DFT results

formula	symmetry	system	observed	functional	remark	result
RuCu	#166	-	-	DFT-PBEsol	-	calculated band gap 0.00 eV
WMoO6	#31	2D slab, number of layers: 1	-	rev-vdW-DF2	-	energy of cleavage 0.29 J/m2
rock-salt cesium chloride	#225	Se substituting for Cl, 1 out of 16	-	WC	doubtful: it includes the strain energy of another functional's geometry	substitutional energy 3.49 eV
ZrTiS4	#164	neutral vacant Zr site, 24-atom host supercell, chemical potentials taken from the elemental phases	-	vdW-DF-C09	-	energy of formation 8.75 eV
W2MoSiGe5	C2	(001) surface, 13.5 Å film	-	DFT-PBEsol	-	calculated band gap 0.00 eV
η-AuSn4	#68	-	AuSn4 (Aea2): volume = 24.84 Å³/atom (diffraction)	MACE-MPA-0 (machine-learned potential)	-	average volume per atom 26.2 A^3/atom
(111) Ca3Sr surface	#221	6.4 Å thick film	-	DFT-PBEsol	-	WF 2.81 eV
InGaSe2	P-3m1	sheet, 2 layers	-	PBEsol+D3(BJ)	-	CBM depth below vacuum 4.49 eV
BiRuO3	R3c	-	-	DFT-HSE06	-	calculated band gap 0.00 eV
TaSiC2	R3m	(11-20) surface, 9.6 Å film	-	DFT-PBE	doubtful: it includes the strain energy of another functional's geometry	surface energy σ 1.95 J/m2
(001) NaCl-type cadmium sulfide surface	-	10.8 Å thick film	CdS (P63mc): ionisation energy = 7.26 eV (photoemission)	DFT-PBEsol	-	ionization potential 5.21 eV
Fe	-	(111) film, about 12 Å thick, with Mo for the outermost Fe	-	DFT-PBEsol	doubtful	nearest-neighbor distance averaged over all atoms 2.383 angstrom; distance between the outermost atomic planes 11.19 angstrom; distance from a substituent to the closest unsubstituted atom of the slab 2.328 angstrom
GaAlN2	Pmn21	(100) surface, 4.8 Å film	-	DFT-PBE	-	CBM depth below vacuum 3.88 eV
Ge3Si3N8	#6	Sb substituting for Ge (site 2 of 3), 1 out of 6	-	DFT-PBEsol	doubtful	substitutional energy 4.01 eV
ceria (CeO2)	Fm-3m	Nd substituting for Ce, 1 in 8	-	PBEsol0	-	calculated occupied-unoccupied gap 0.000 eV; total spin moment per cell 2 μB; largest local magnetic moment (spin contribution) 2.565 μB
Na3AgIn2	#227	Mg substituting for Ag, 1 out of 4	-	AM05	doubtful: it includes the strain energy of another functional's geometry	substitutional energy 0.08 eV